Benchmark for C12H16CoN6O2S2 (P-1)

Volume
- calculated, r2SCAN+rVV10: 10.34 Å³/atom
- measured: 11.09 Å³/atom (293 K, diffraction)